DFT results

formula, symmetry, system, method, remark, result, observed
LiCuZr4S8, I-4m2, -, GFN1-xTB (tight binding), -, D(E) averaged from about 0.4 eV below to about 0.4 eV above EF 0.826 states/eV per atom, -
PtPdSi2, Pmc21, -, MACE-MPA-0 (machine-learned potential), -, minimum optical phonon frequency ω_min at the Γ point (imaginary modes negative) 45.65 cm^-1, -
W-Mo compound W3Mo, "Cmmm, No. 65", "(0 1 0)-oriented surface, 6.7-Å-thick slab", GGA-PBE, doubtful: it includes the strain energy of another functional's geometry, surface energy 3.2 J/m2, -
AgCuAl, Imm2, "(010) surface, 4.8 Å film", GGA-PBE, -, WF 3.9 eV, -
ZrTiS4, P21/m, "neutral S vacancy (next to 1 Ti and 2 Zr), 24-atom cell", GGA-PBE, "doubtful: the moment doesn't fit the electron count, so bands are partly filled on this k-mesh", total magnetic moment per cell 1.284 μ_B; maximum site-projected spin moment 0.299 μ_B, -
2H-PbI2, "P-3m1, No. 164", with -0.75% equibiaxial strain applied parallel to (0001), PBE+D3(BJ), -, unit cell dimension a 4.524 Å; length of lattice vector c 7.020 Å, unstrained PbI2 (P-3m1): a = 4.54 Å
CaF2, Fm-3m, "O substituting for F, 1 in 16", GGA-PBEsol, -, total magnetic moment per cell 1 μ_B; maximum site-projected spin moment 0.792 μ_B, -
aluminum antimonide AlSb, "Cmcm, No. 63", -, GGA-PBEsol, -, cell volume per atom 23 A^3/atom, AlSb (F-43m): volume 28.86 Å³/atom (diffraction)
Zr2Nb3CN4, "Cm, No. 8", "neutral vacant nitrogen site (VN) (site 3 of 4), 30-atom supercell", vdW-DF2, -, D(E) averaged from about 0.4 eV below to about 0.4 eV above EF 0.360 states/eV per atom, -
ZrGeTe4, "Cmc2_1, No. 36", -, vdW-DF2, doubtful: the gap is so narrow that the bands may be inverted, electron effective mass 0.29 mₑ, -
scandium iridium silicide Sc4Ir7Si6, "Im-3m, No. 229", "neutral vacant iridium site (VIr) (6-fold site), 34 atoms per supercell, pure elements as reference", r²SCAN, -, ΔEf 5.8 eV, -
InGaPAs, "P3m1, No. 156", "(11-20)-oriented surface, 4.1-Å-thick slab", GGA-PBE, -, electron affinity (EA) 3.6 eV, -
InAlPAs, "Pmm2, No. 25", "tellurium dopant on a phosphorus site (TeP), on 1 of 8 sublattice sites", GGA-PBEsol, -, calculated largest energy gap near the Fermi level 0.931 eV; calculated ε(lowest unoccupied) − ε(highest occupied) 0.000 eV, -
C40 VSi2, "P6_422, No. 181", "(0001)-oriented surface, 6.4-Å-thick slab", DFT-LDA, doubtful: it includes the strain energy of another functional's geometry, surface energy 2.5 J/m2, -
MnZn, Pm-3m, "(110) surface, 10.4 Å film", WC, -, D(E) averaged from about 0.2 eV below to about 0.2 eV above EF 0.793 states/eV per atom; DOS spin polarization near EF -58.49 %; maximum site-projected spin moment 3.283 μ_B, -
titanium niobium nitride Ti2NbN3, "I4/mmm, No. 139", "(0 0 1)-oriented surface, 6.5-Å-thick slab", GGA-PBE, -, D(E) averaged from about 0.2 eV below to about 0.2 eV above EF 0.359 states/eV per atom, -
marcasite-type RuSb2, Pnnm, "(010) surface, 6.7 Å film", LAK, -, WF 4.8 eV, -
magnesium mercury zinc telluride Mg2Hg2ZnTe5, "Cm, No. 8", "(0 1 0)-oriented surface, 9.0-Å-thick slab", GGA-PBEsol, -, surface energy 0.3 J/m2, -
Al5As2PSb2, "C2, No. 5", -, WC, doubtful: it includes the strain energy of another functional's geometry, alloy formation enthalpy from the C2 parent compounds Al5As3Sb2 and Al5P3Sb2 0.573 meV atom⁻¹, -
zirconium oxide ZrO2, -, "slab model of the (001) surface, ca. 8 Å thick, outermost zirconium exchanged for hafnium", GGA-PBEsol, -, electron affinity (EA) 2.2 eV, -
tantalum tungsten carbide Ta4WC5, "Immm, No. 71", "(0 1 0)-oriented surface, 4.4-Å-thick slab", GGA-PBEsol, -, surface energy 1.9 J/m2, -
Pb2SnSe3, Immm, -, r²SCAN, -, unit cell dimension a 4.331 Å; b lattice parameter 6.130 Å; length of lattice vector c 13.00 Å; ρ 7.408 g/cm³; average distance from each atom to its closest neighbor 3.043 Å; min. internuclear distance 3.020 Å, -
SnGeSeTe, "R3m, No. 160", "(11-20)-oriented surface, 8.4-Å-thick slab", GGA-PBEsol, -, ionization energy 4.7 eV, -
Ir-Co compound IrCo, "R-3m, No. 166", "neutral antisite cobalt on the iridium sublattice (CoIr), -1.5% biaxial strain in the (0001) plane (cubic {111}), 32-atom supercell, Ir-rich conditions", GGA-PBE, not the ground state, ΔEf -0.3 eV, -